How well do first-principles methods describe V(C4O4)F·2H2O (P21/c)?

Volume: calculated: r2SCAN+U+rVV10 9.94 Å³/atom | measured: 10.15 Å³/atom (295 K, diffraction)